DFT results

Q: What does SevenNet-0 (machine-learned potential) give for BaIn3Mg in I-4m2 (+0.5% (001) biaxial strain) (remark: without LO-TO splitting)?
A: The highest Γ-point phonon frequency is 166 cm⁻¹.

Task: estimate the r²SCAN result for RhGaS in Pmn21 (+2% uniaxial strain along [010], other dimensions held) (remark: without LO-TO splitting).
Answer: highest Γ-point phonon frequency 386 cm⁻¹

Q: What does PBEsol give for Ga3Ir4Zn in P4/mmm (remark: without LO-TO splitting)?
A: The highest Γ-point phonon frequency is 265 cm⁻¹.

Q: What does SevenNet-0 (machine-learned potential) give for F6PdRu in R-3 (+0.5% (0001) biaxial strain) (remark: without LO-TO splitting)?
A: The highest Γ-point phonon frequency is 501 cm⁻¹.

In the lab, CdSe (P63mc) shows a zone-centre TO phonon of 5.13 THz.
Q: What does HSE12 give for CdSe in Fm-3m (remark: without LO-TO splitting)?
A: The highest Γ-point phonon frequency is 83 cm⁻¹.

Task: estimate the PET-OMat-S (machine-learned potential) result for Cd3Hg2S3Te2 in R3m (remark: without LO-TO splitting).
Answer: highest Γ-point phonon frequency 269 cm⁻¹

Q: What does MACE-MPA-0 (machine-learned potential) give for Al4Cu4Mo3V in I4mm (at a pressure of 8 GPa) (remark: without LO-TO splitting)?
A: The highest Γ-point phonon frequency is 329 cm⁻¹.

Q: What does PET-MAD-S 1.6+D3(BJ) (machine-learned potential) give for CdSe2Te2Zn3 in Cm (+3.6% (001) biaxial strain) (remark: without LO-TO splitting)?
A: The highest Γ-point phonon frequency is 200 cm⁻¹.

Experiment gives K2O4W (C2/m) a highest zone-centre phonon of 927 cm⁻¹ (powder, Raman spectroscopy).
Q: What does PBEsol give for K2O4W in Fd-3m (remark: without LO-TO splitting)?
A: The highest Γ-point phonon frequency is 919 cm⁻¹.

Q: What does LDA give for Cu3Ir2Pt in P-6m2 (remark: without LO-TO splitting)?
A: The highest Γ-point phonon frequency is 256 cm⁻¹.

Task: estimate the PBEsol result for BiGaO6Se in P312 (keeping the BiGaTeO6 lattice) (remark: without LO-TO splitting).
Answer: highest Γ-point phonon frequency 626 cm⁻¹

Q: What does HISS give for β-HfMo2O8 in C2/c (remark: without LO-TO splitting)?
A: The highest Γ-point phonon frequency is 1110 cm⁻¹.

Q: What does PBEsol give for Ag2Hf in P4/nmm (at a pressure of 5 GPa) (remark: without LO-TO splitting)?
A: The highest Γ-point phonon frequency is 184 cm⁻¹.

Q: What does HSE06 give for ThNF in R-3m (+1.5% biaxial strain in the (0001) plane) (remark: without LO-TO splitting)?
A: The highest Γ-point phonon frequency is 584 cm⁻¹.

Task: estimate the PBEsol result for half-Heusler CdLiSb (remark: without LO-TO splitting).
Answer: highest Γ-point phonon frequency 239 cm⁻¹

Q: What does HSE03 give for MgTi5 in P-6m2 (at 10 GPa) (remark: without LO-TO splitting)?
A: The highest Γ-point phonon frequency is 326 cm⁻¹.

Q: What does r²SCAN give for PdTiZr in P4/nmm (+1.6% (001) biaxial strain, out-of-plane dimension fixed) (remark: without LO-TO splitting)?
A: The highest Γ-point phonon frequency is 278 cm⁻¹.

Q: What does r²SCAN give for Al2As4BGa in Amm2 (remark: without LO-TO splitting)?
A: The highest Γ-point phonon frequency is 540 cm⁻¹.

Q: What does PBEsol give for BaCuO4 in P-1 (remark: without LO-TO splitting)?
A: The highest Γ-point phonon frequency is 1191 cm⁻¹.

Task: estimate the HISS result for LuSi in Cmcm (on the lattice of HfSi) (remark: without LO-TO splitting).
Answer: highest Γ-point phonon frequency 451 cm⁻¹

Task: estimate the MACE-MPA-0 (machine-learned potential) result for AsHf3Ta in Pm-3m (remark: without LO-TO splitting).
Answer: highest Γ-point phonon frequency 342 cm⁻¹

Task: estimate the PET-OMat-S (machine-learned potential) result for Ge2HfNb in Imm2 (remark: without LO-TO splitting).
Answer: highest Γ-point phonon frequency 262 cm⁻¹

Q: What does r²SCAN give for SeTe3Zn4 in R-3m (keeping the Sn4SeTe3 lattice) (remark: without LO-TO splitting)?
A: The highest Γ-point phonon frequency is 106 cm⁻¹.

Task: estimate the GFN1-xTB (tight binding) result for Mo3S4SeTe in Cm (remark: doubtful: it relaxed to a cell whose proportions differ from the given one's by over 8%; without LO-TO splitting).
Answer: highest Γ-point phonon frequency 378 cm⁻¹

Q: What does r²SCAN give for Ba4GeS5 in I4 (remark: without LO-TO splitting)?
A: The highest Γ-point phonon frequency is 305 cm⁻¹.

When Si0.5Ge0.5 (diamond-type random alloy, Fd-3m) is measured, the highest zone-centre phonon is 490 cm⁻¹ (film, 300 K, Raman scattering).
Q: What does Tersoff (force field) give for wurtzite GeSi (shear strain of +3.6% between the [11-20] and [0001] directions) (remark: without LO-TO splitting)?
A: The highest Γ-point phonon frequency is 454 cm⁻¹.

Q: What does PBEsol give for AlIn4P2Sb3 in Cm (+1% (001) biaxial strain) (remark: without LO-TO splitting)?
A: The highest Γ-point phonon frequency is 397 cm⁻¹.

Q: What does HSE06 give for CuTiZr in P4/nmm (remark: without LO-TO splitting)?
A: The highest Γ-point phonon frequency is 296 cm⁻¹.

Q: What does PET-OMat-S (machine-learned potential) give for Cs3MoNaO8W in P3m1 (remark: without LO-TO splitting)?
A: The highest Γ-point phonon frequency is 878 cm⁻¹.

Task: estimate the PBEsol result for C5V4W in P-6m2 (remark: without LO-TO splitting).
Answer: highest Γ-point phonon frequency 736 cm⁻¹

Q: What does PBEsol give for Nb3HfCN3 in P4mm (remark: without LO-TO splitting)?
A: The highest Γ-point phonon frequency is 627 cm⁻¹.

Task: estimate the r²SCAN result for LiScSn2O6 in R3 (+2.4% uniaxial strain along [0001]) (remark: without LO-TO splitting).
Answer: highest Γ-point phonon frequency 691 cm⁻¹